DFT results

According to DFT (PBEsol), Bi2Ge3O9 (space group P63/m) (+1% biaxial strain in the (0001) plane) has a volume of 15.0 Å³/atom. When unstrained Bi2Ge3O9 (P63/m) is measured, the volume is 14.86 Å³/atom (diffraction).

At the HSE06 hybrid DFT level, CuCd2ScTe4 (space group Aem2) shows a volume of 33.0 Å³/atom.

At the r2SCAN meta-GGA level, tetragonal Ag3 K2 Li1 O8 V2 (space group P-4, tetragonal) (under biaxial strain of -2% in the (001) plane) shows a volume of 14.7 Å³/atom.

According to rVV10, C17H13F3O5S (space group P-1) (at 1 GPa) has a volume of 9.5 Å³/atom. Experiment gives C17H13F3O5S (P-1) at ambient pressure a volume of 10.85 Å³/atom (273 K, diffraction).

According to DFT (PBEsol), orthorhombic C1 Ti3 (space group Cmcm, orthorhombic) has a volume of 13.0 Å³/atom.

At the r2SCAN meta-GGA level, tetragonal ordered Sn0.5Ge3.5C (space group I-4m2, tetragonal) shows a volume of 19.2 Å³/atom.

At the DFT-LDA level, Ba3Cr2O8 (space group R-3m) (+2.25% biaxial strain in the (10-10) plane) shows a volume of 15.1 Å³/atom. In the lab, unstrained Ba3Cr2O8 (R-3m) shows a volume of 15.74 Å³/atom (diffraction).

According to SevenNet-0 (machine-learned potential), tetragonal Mn1 Pr1 Si1 (space group P4/nmm, tetragonal) (remark: doubtful: it relaxed to a cell whose proportions differ from the given one's by over 8%) has a volume of 20.5 Å³/atom.

According to SG4, tetragonal Ni3 Se4 V1 (space group P-42m, tetragonal) has a volume of 18.1 Å³/atom.

According to PET-OMat-S (machine-learned potential), ScNiC2 (space group P4/nmm) has a volume of 10.3 Å³/atom.

At the r2SCAN meta-GGA level, orthorhombic Fe1 O6 Sc3 (space group Cmc21, orthorhombic) (alternating spin-up and spin-down (001) planes) shows a volume of 11.1 Å³/atom.

At the DFT-LDA level, monoclinic ordered Mg0.5Zn0.5S0.5Se0.5 (space group Pm, monoclinic) (under biaxial strain of +0.8% in the (001) plane) shows a volume of 21.9 Å³/atom.

According to HSE06+D3, rhombohedral Ag2 Cl6 Cu1 P1 (space group R3, rhombohedral) has a volume of 32.9 Å³/atom.

At the optPBE-vdW level, tetragonal C1 O2 (space group P42/mnm, tetragonal) shows a volume of 14.6 Å³/atom. In experiments on C1 O2 (Pa-3), the volume is 14.82 Å³/atom (150 K, diffraction).

According to DFT (PBEsol), trigonal Au1 Bi1 In2 Sn1 (space group P3m1, trigonal) has a volume of 26.7 Å³/atom.

At the DFT (PBEsol) level, hexagonal ordered SrZnSi0.5Ge0.5 (space group P-6m2, hexagonal) shows a volume of 23.5 Å³/atom.